orthorhombic tridymite (SiO2) in C2221
functional: PET-OMAD-S (machine-learned potential)
volume per atom: 15.3 Å^3/atom
measured: volume 15.08 Å³/atom (diffraction)

hexagonal HfCl3 in P63/mcm
functional: r2SCAN+D3(BJ)
volume per atom: 25.6 Å^3/atom